Calculated properties

PBEsol run on cubic WIr2Al [#225] finished: cell volume per atom = 14.7 A^3/atom
PBE run on monoclinic Si2CO6 [#5], under uniaxial strain of +2% in the [010] direction finished: cell volume per atom = 10.8 A^3/atom
PBEsol run on Hf2ZrS4Se2, 2D sheet, +3.2% uniaxial strain along the shortest lattice vector finished: conduction band minimum below the vacuum level = 5.12 eV
PET-OMat-S (machine-learned potential) run on trigonal In2GaAs3 [#156] finished: G_Hill = 27.24 GPa, VRH-averaged elastic modulus E = 69.45 GPa, second-order elastic constant C11 = 91.60 GPa, second-order elastic constant C12 = 33.89 GPa, second-order elastic constant C13 = 27.62 GPa, second-order elastic constant C33 = 101.5 GPa
PBE run on Rb5CuSe3 [P-62m], +2% biaxial strain in the (11-20) plane finished: softest optical mode frequency at q = 0 (negative if unstable) = 26.82 cm⁻¹
rev-vdW-DF2 run on hexagonal TaWN2 [#187] finished: density of states N(E) averaged over approximately EF ± 0.2 eV = 0.411 states/eV per atom, Fermi-surface average of vF = 5.636 10⁵ m/s
PBE run on rhombohedral PbSnO3 [#155] finished: volumetric mass density = 8.102 g cm⁻³, avg. NN distance rNN = 2.178 Å, a-axis lattice constant = 5.948 Å, cell length c = 15.01 Å, avg. NN distance at the Pb site (6 neighbors) = 2.597 Å; vs expt.: PbSnO3 (phase not stated): density = 8.1 g/cm³
r2SCAN run on tetragonal BaTaPO2 [#123] finished: cell volume per atom = 17.2 A^3/atom
PBEsol run on hexagonal Sc2InGaO6 [#187], under 1.5 GPa finished: relative change in volume ΔV/V0 = -0.817 %
r2SCAN run on orthorhombic MgCo5F12 [#65] finished: largest single-site spin moment (m_max) = 2.770 Bohr magnetons
PBEsol run on monoclinic HfNb2MoN4 [#10] finished: density of states N(E) averaged over approximately EF ± 0.2 eV = 0.267 states/eV per atom
PBEsol run on rock-salt GeSe [#225] finished: cell volume per atom = 21.5 A^3/atom; vs expt.: GeSe (Pnma): volume = 22.57 Å³/atom (diffraction)
PET-OMAD-S (machine-learned potential) run on orthorhombic Y2Sc4AlN7 [#44], under uniaxial strain of +2% in the [100] direction finished: cell volume per atom = 11.9 A^3/atom
GFN1-xTB (tight binding) run on ZrTi3O8 [P2], +0.8% uniaxial strain along [001] (remark: doubtful) finished: conduction-band effective mass = 4.32 m_e
r2SCAN+rVV10 run on SnGeO3 [C2/m] finished: cell volume per atom = 13.5 A^3/atom
PBE run on cubic perovskite CsCdF3 [#221], [001], [110] shear strain component = +1.2% finished: strain energy = 0.174 meV per atom, τ_shear = 0.244 GPa
PBEsol run on VGe2As, sheet, +1% biaxial strain in its plane finished: density of states N(E) averaged over approximately EF ± 0.2 eV = 0.425 states/eV per atom, strain energy = 0.945 meV per atom, mean in-plane 2D stress (positive = tensile) = 0.581 N/m
PBEsol run on cubic CoTi [#221] (remark: doubtful) finished: G_Hill = 58.77 GPa, VRH-averaged elastic modulus E = 158.8 GPa, second-order elastic constant C11 = 242.4 GPa; vs expt.: shear modulus = 54 GPa, Young's modulus = 143 GPa, C11 = 203 GPa (rectangular parallelepiped resonance)
PBEsol run on orthorhombic TaMoRu2Co2 [#44] finished: volumetric mass density = 12.34 g cm⁻³, avg. NN distance rNN = 2.522 Å, a-axis lattice constant = 4.742 Å, lattice parameter b = 4.955 Å, cell length c = 6.835 Å, avg. NN distance at the Mo site (16 neighbors) = 2.872 Å
GW (G₀W₀@PBE) run on marcasite-type FeP2 [Pnnm] finished: calculated Eg = 0.54 eV; vs expt.: band gap = 0.4 eV (C18)
LDA run on tetragonal AgAl3 [#123] finished: cell volume per atom = 15.8 A^3/atom
PBEsol run on orthorhombic SnSiO4 [#65], ε_biax = +2% in the (001) plane finished: softest optical mode frequency at q = 0 (negative if unstable) = 147.0 cm⁻¹, average high-frequency dielectric constant = 4.173, isotropically averaged refractive index n(λ → ∞) = 2.043
PBE run on rhombohedral InGa2AlO6 [#146] finished: a-axis lattice constant = 5.118 Å, cell length c = 13.75 Å, volumetric mass density = 6.024 g cm⁻³, avg. NN distance rNN = 1.949 Å, minimum distance from O to its nearest neighbors = 1.891 Å, longest O bond length in the first coordination shell = 2.139 Å
LDA run on hexagonal Y2ScAlO6 [#187] finished: softest optical mode frequency at q = 0 (negative if unstable) = 106.3 cm⁻¹
PBE run on Cd2SeTe [P-4m2] finished: formation enthalpy = -0.53 eV/atom
LDA run on trigonal AgIn [#156], under uniaxial strain of -0.8% in the [0001] direction (remark: doubtful) finished: density of states N(E) averaged over approximately EF ± 0.2 eV = 0.330 states/eV per atom
PET-OMAD-S (machine-learned potential) run on BaSrHfTiO6 [Pmmm], -2% biaxial strain in the (100) plane finished: cell volume per atom = 12.7 A^3/atom
PBEsol run on orthorhombic Sr2BiTaO6 [#38], ε_biax = -2% in the (010) plane finished: strain energy = 3.953 meV per atom, average in-plane normal stress (+ tensile, − compressive) = -1.748 GPa
BLYP run on WS2, sheet finished: valence band maximum below the vacuum level = 5.45 eV
PW91 run on AuIn [Cmmm], at 6 GPa finished: calculated Eg = 0.00 eV; vs expt.: AuIn (phase not stated) at ambient pressure: band gap = 0 eV (a metal, no gap)
PET-OMat-S (machine-learned potential) run on trigonal SiGe [#164], ε_biax = +0.8% in the (11-20) plane finished: strain energy = 1.443 meV per atom, average in-plane normal stress (+ tensile, − compressive) = 1.321 GPa
MACE-MPA-0 (machine-learned potential) run on monoclinic PdNi2 [#15] finished: formation enthalpy = 0.04 eV/atom